## W2CuAl5 (space group P4/mmm, No. 123)
r²SCAN results
magnetic moment per atom: 0.00 μB/atom

## (113)-oriented IrCu2Al7 surface (space group P4/mnc, No. 128)
r²SCAN results
specific surface energy: 1.45 J m⁻²

## AgAlSiTe4 (space group I-4, No. 82)
r²SCAN+rVV10 results
r2SCAN-BTE phonon thermal conductivity at room temperature, maximised over all directions: 2.53 W m-1 K-1

## (110)-oriented Cs3In2Sb2 surface (space group Immm, No. 71)
r²SCAN+rVV10 results
specific surface energy: 0.34 J m⁻²

## (21-31)-oriented zinc aluminate surface (space group R-3, No. 148)
r²SCAN results
specific surface energy: 1.69 J m⁻²

## Ti2Mo3 (space group I4/mmm, No. 139)
r²SCAN results
mass density: 8.11 g/cm³
energy relative to competing phases: 49 meV per atom
energy of cohesion: 5.32 eV atom⁻¹
density of states at the Fermi level: 1.28 per eV per atom

## Ag2HgSe2 (space group C2/m, No. 12)
r²SCAN+rVV10 results
mass density: 7.77 g/cm³
energy relative to competing phases: 28 meV per atom
energy of cohesion: 2.65 eV atom⁻¹

## LuCuS2 (space group P3m1, No. 156)
r²SCAN results
average volume per atom: 19.4 Å³ per atom
experiment: LuCuS2 (Pnma): volume 20.06 Å³/atom (diffraction)

## MgNi2O3(O2) (space group Cmcm, No. 63)
r²SCAN results
average volume per atom: 12.7 Å³ per atom

## monoclinic Cu2GeS3 (space group Cc)
PBE0 results
Eg (PBE0): 1.88 eV
experiment: band gap 1.65 eV (powder, 295 K, quantum-efficiency edge)

## cubic BaZrO3 (space group Pm-3m)
the Bethe-Salpeter equation for an X-ray absorption spectrum (on r²SCAN's bands) results
BSE absorption cross-section at the first O K-edge peak: 2.07 Mb

## Hf2ZnAl3 (space group R-3m, No. 166)
derived from Eliashberg theory (on r²SCAN's linear response, with PBEsol's spin-orbit correction) results
clean-limit depairing current density: 0.00 MA/cm²

## thorium oxytelluride (space group P4/nmm, No. 129), temperature: 600, bands: hse06, doping: 20
Boltzmann transport at a constant relaxation time (r²SCAN's bands fitted to HSE06's, with spin-orbit coupling) results
S (n-type, 10²⁰ cm⁻³, 600 K, constant τ): -104 μV K⁻¹
inertial (conductivity) effective mass at 600 K with 10²⁰ electrons/cm³: 0.37 m_e
Nv*K* for electrons (n = 10²⁰ cm⁻³, T = 600 K): 1.1
doping-optimized n-type power factor at 600 K for a 10 fs scattering time: 8.4 μW/(cm K²)
doping-optimised n-type power factor along the most favourable axis at 600 K for a 10 fs scattering time: 11.0 μW/(cm K²)
peak σS² along the most favorable axis relative to σS² along the least favorable axis at equal n-type doping (600 K): 3.3

## ZnSc2O4 (space group Fd-3m, No. 227)
HSE results
HSE06 lattice thermal conductivity along the most conductive direction at room temperature: 15.17 W m-1 K-1

## Cs6Hg4Cd (space group P63mc, No. 186)
r²SCAN+rVV10 results
magnetic moment per atom: 0.00 μB/atom

## lithium chloride (space group P63mc, No. 186)
GW (G₀W₀@r²SCAN) results
calculated band gap: 9.38 eV
experiment: LiCl (NaCl structure, Fm-3m): band gap 9.5 eV (approximate value)